mixed-valence perovskite CsAuCl3 by PBE+D3 -> atomic volume 30.2 Å^3/atom [experiment: volume 30.49 Å³/atom (diffraction)]
CeRhAs [Pnma] by revPBE+D3 -> atomic volume 18.6 Å^3/atom [experiment: volume 19.92 Å³/atom (diffraction)]
Heusler Ni2VSn [Fm-3m] by rVV10 (remark: in its own antiferromagnetic order) -> net magnetization 0.00 μB per atom
forsterite (Mg2SiO4) [Pnma] by r2SCAN -> calculated band gap 5.69 eV [experiment: band gap 8.7 eV (forsterite, 300 K, normal-incidence specular reflectance)]